Calculated properties

Se substituting for Ga in zinc-blende GaP [F-43m] (1 in 16) was studied in DD-r2SCANH (remark: doubtful), where its calculated max. energy gap near EF equals 0.823 eV. Experiment gives undoped GaP (F-43m) a band gap of 2.26 eV (300 K).
Within mBEEF, the (010) surface of Li3TaO4 [C2/m] (4.6 Å film) is found to have an ionization energy of 6.22 eV.
The (110) face of Zr2TaRh [P4/mmm] (9.3 Å film) was studied in DFT (LDA), where its N(E) within ~0.2 eV of EF equals 1.016 states/eV per atom.
MgCuAgTiS4 [I-4] was studied in DFT-PBEsol, where its volume equals 20.5 Å^3/atom.
MgCdZnSeS2 [C2] was studied in DFT-PBEsol, where its electron effective mass equals 0.16 m_e.
A neutral bromine monovacancy (1-fold site) in tellurium(IV) bromide [C2/c] (30-atom cell, Te-rich) was studied in HSE06+D3(BJ) (remark: doubtful: it includes the strain energy of another functional's geometry), where its formation energy E_f equals 0.79 eV.
S substituting for P in RuAsP [P2/m] (25% S) was studied in OFR2, where its calculated electronic gap between occupied and empty levels equals 0.000 eV.
Within DFT (r2SCAN), manganese replacing zinc in stannite CZGeSe [I-42m] (1 in 4) is found to have a net spin magnetization integrated over the cell of 4.999 Bohr magnetons and a max. atomic spin moment ms of 4.376 Bohr magnetons.
A film with its surfaces parallel to the (110) planes of TiTaMnIr (about 9 Å thick, with Co for the outermost Ir) was studied in DFT (r2SCAN) (remark: doubtful), where its net magnetic moment μ equals 0.20 μB per atom.
Within DFT-PBEsol, the (110) face of Fe2CoNi4 [I4/mmm] (3.5 Å film) is found to have a surface energy σ of 2.70 J m⁻².
Indium replacing tin in Zr5ZnSn3 [P6_3/mcm] (1 in 12) was studied in DFT (r2SCAN), where its lattice parameter a equals 8.673 Å, its lattice parameter c equals 5.900 Å, its ⟨dNN⟩ (dopant site, 9-fold coordination) equals 3.072 Å and its ΔV/V (per-atom volumes) equals 0.153 %.
The (001) face of Mn5Co6Si [Immm] (11.9 Å film) was studied in DFT-PBEsol, where its net magnetic moment μ equals 1.73 μB per atom.